DFT results

We ran DFT (PBEsol) on NiZnSe$_2$ (space group R$\bar{3}$m) (-1.6% (0001) biaxial strain) and found that its N(E) within ~0.2 eV of E$_F$ is 0.545 states/eV per atom, its mean magnitude of the group velocity on the Fermi surface is 5.522 10⁵ m/s, its energy difference ΔE with respect to the unstrained lattice is 3.687 meV/atom and its average in-plane stress (tensile positive) is -2.373 GPa.
When In$_2$SSe$_2$ (space group P$\bar{3}$m1) is calculated with DFT-LDA, the mean atomic volume is 23.8 Å^3/atom.
When Ti2YScO6 (space group P3m1) (at 6 GPa) is calculated with DFT (PBEsol), the net spin moment is 0.19 Bohr magnetons per atom.
We ran SevenNet-0 (machine-learned potential) on wurtzite ZnO (space group P63mc) and found that its bulk elastic modulus is 134 GPa. Experimentally, ZnO (P63mc) has a bulk modulus of 142.4 GPa (wurtzite).
We ran DFT (PBEsol) on rhombohedral perovskite BiAlO$_3$ (-2.4% axial strain in the [0001] direction) and found that its calculated lowest direct bandgap is 2.897 eV.
We ran DFT (PBE) on alpha-PbO2-type tin dioxide (space group Pbcn) and found that its mean atomic volume is 12.3 Å^3/atom. Measurements on SnO2 (P42/mnm) find a volume of 11.92 Å³/atom (diffraction).
When CaC2-type barium peroxide (+5.4% [001]/[100] shear strain) is calculated with DFT (PBE), the lowest optical phonon frequency at Γ (imaginary shown as negative) is 129.5 cm-1, the mean electronic dielectric constant ε$_∞$ is 3.546 and the n$_{avg}$ (long-wavelength limit, mean over directions) is 1.883. Measurements on unstrained BaO2 (I4/mmm) find a refractive index of 1.775 (at 589 nm, middle principal value).
When Sr$_2$ZrVO$_6$ (space group P4/mmm) is calculated with DFT (PBE), the net spin moment is 0.10 Bohr magnetons per atom.
We ran DFT (PBEsol) on Ca$_2$CuFeO$_4$ (space group P4/mmm) and found that its formation energy per atom is -1.92 eV atom⁻¹.
When GeBiSbS4 (space group R3m) is calculated with r2SCAN meta-GGA (remark: doubtful: the gap is so narrow that the bands may be inverted), the CBM effective mass is 0.44 mₑ.
When ordered ScSe$_{0.75}$S$_{0.25}$ (space group Pm$\bar{3}$m) is calculated with DFT (PBE), the lowest optical phonon frequency at Γ (imaginary shown as negative) is 53.35 cm-1.
When BaCrSb$_2$ (space group I4/mmm) (+1.2% axial strain in the [100] direction) is calculated with DFT (PBE), the N(E) within ~0.2 eV of E$_F$ is 0.774 states/eV per atom, the largest single-site spin moment (m$_{max}$) is 3.286 μB, the energy difference ΔE with respect to the unstrained lattice is 0.491 meV/atom and the longitudinal stress in uniaxial tension (+) or compression (−) is 0.469 GPa.
We ran DFT (PBE) on Cs2CuAlI6 (space group P4/mmm) and found that its N(E) within ~0.2 eV of E$_F$ is 0.141 states/eV per atom.
We ran DFT (PBE) on Hf2CSi (space group R-3m) (+1% biaxial strain in the (0001) plane) and found that its strain along the (0001) plane normal is -0.943 %.
We ran LDA (VWN) on Zr2TaNbSi4 (space group P2/m) and found that its N(E) within ~0.2 eV of E$_F$ is 0.602 states/eV per atom.
We ran GW (G₀W₀@PBE) on ordered In$_{0.5}$Ga$_{0.5}$N (space group P3m1) and found that its calculated energy gap is 0.77 eV. Experiment gives In0.5Ga0.5N (alloy, wurtzite, P63mc) a band gap of 1.75 eV (film, 295 K, optical absorption).
When LiBSiS$_4$ (space group I$\bar{4}$) is calculated with DFT (PBEsol), the bulk elastic modulus is 48 GPa.
When ordered Nb$_{0.8}$Ta$_{0.2}$N (space group P$\bar{6}$m2) (+1% axial strain in the [0001] direction) is calculated with PET-OMAD-S (machine-learned potential), the energy difference ΔE with respect to the unstrained lattice is 2.209 meV/atom and the longitudinal stress in uniaxial tension (+) or compression (−) is 6.336 GPa.
We ran DFT (PBE) on NaCrSe$_2$ (space group C2/m) (under 1 GPa) (remark: not the ground state) and found that its a is 6.417 angstrom, its b is 3.752 angstrom, its unit-cell edge length c is 7.187 angstrom, its density is 4.693 g/cm^3, its average nearest-neighbour interatomic distance is 2.660 angstrom and its shortest bond length from Na to its first coordination sphere is 2.964 angstrom.
We ran EAM (force field) on gamma-TiAl (space group P4/mmm) (at 3 GPa) and found that its mean atomic volume is 16.4 Å^3/atom.
When NbMoCN (space group C2) (-1% (001) biaxial strain) is calculated with DFT-LDA, the N(E) within ~0.2 eV of E$_F$ is 0.172 states/eV per atom.
When ordered SrHf$_{0.5}$Ti$_{0.5}$O$_3$ (space group P4/mmm) (P4/mmm ordering, 33% unlike pairs) is calculated with PET-MAD-S 1.6 (machine-learned potential), the mean atomic volume is 13.0 Å^3/atom.
We ran PBE+U on Sr$_5$CoSn$_3$O$_{12}$ (space group Cm) and found that its a is 10.24 angstrom, its b is 17.63 angstrom, its unit-cell edge length c is 3.441 angstrom and its cell angle beta (conventional cell) is 90.00 degrees.
When AgNaSe (space group Pnma) is calculated with DFT (PBE), the mean atomic volume is 21.9 Å^3/atom.